DFT results

Task: estimate the HSEsol result for MgSc2Te4 (space group Fd-3m).
Answer: volume 30.8 Å³/atom

Task: estimate the r2SCAN+rVV10 result for HgC₃NH₁₀I₃ (space group P2₁/c, #14).
Answer: net moment 0.00 μB/atom

Task: estimate the the study of a defect (r2SCAN, against HSE06's band edges) result for an interstitial Ni atom (Niᵢ) in ordered ZnSe₀.₂₅S₀.₇₅ (space group R3m, #160).
Answer: defect's formation energy in mid-gap, under the growth that favours it 2.09 eV and interstitial's formation energy in mid-gap, from its element 2.09 eV

Q: What does HSE06+D3 give for OF₂ (space group Pnma, #62)?
A: The calculated band gap is 6.21 eV.

Q: What does RPBE give for the (011̄2) face of CeCuGeH (space group P3̄m1, #164)?
A: The adsorption energy of H by RPBE is -0.24 eV.

In the lab, AlSiP3 (Pnma) shows a volume of 17.61 Å³/atom (diffraction).
Q: What does r2SCAN+rVV10 give for AlSiP₃ (space group Pnma, #62)?
A: The volume is 17.6 Å³/atom.

Task: estimate the r2SCAN+rVV10, against HSE06's band edges result for an interstitial O atom (Oᵢ) in Cs₂In₂Sb₃ (space group P2₁/c, #14).
Answer: defect's acceptor level, above the valence-band top 1.31 eV and defect's deepest level, from the nearer band edge 0.16 eV

Q: What does DFT-r2SCAN give for the (100) face of LaSnO (space group P4/nmm, #129)?
A: The surface energy is 0.74 J/m2.

Q: What does DFT-HSE06 give for vacancy-ordered double perovskite Cs₂HfI₆?
A: The calculated band gap is 3.12 eV.

Q: What does DD-r2SCANH with spin-orbit coupling give for Cu₂GeTeS₂ (space group Imm2, #44)?
A: The excess of the least direct gap over the band gap by DD-r2SCANH is 0.20 eV.

Task: estimate the r2SCAN+rVV10 result for NaInSe₂ (space group I4̄2d, #122).
Answer: calculated band gap 1.89 eV

Task: estimate the DFT-HSE06 result for GeVO(PO₄) (space group P1̄, #2).
Answer: volume 12.7 Å³/atom

Task: estimate the r2SCAN+rVV10 result for the (100) surface of SrAg2Bi2 (space group P4/nmm).
Answer: work function 4.01 eV

Q: What does r2SCAN+U give for the (001) face of YVO₃ (space group Pnma, #62)?
A: The surface energy is 1.64 J/m2.

Q: What does DFT-r2SCAN give for CaRhZn2 (space group Cmcm)?
A: The net moment is 0.00 μB/atom.

Q: What does r2SCAN+U+rVV10 give for CdNbOF5·4H2O (space group P21)?
A: The shear modulus is 13 GPa and the Young's modulus is 33 GPa.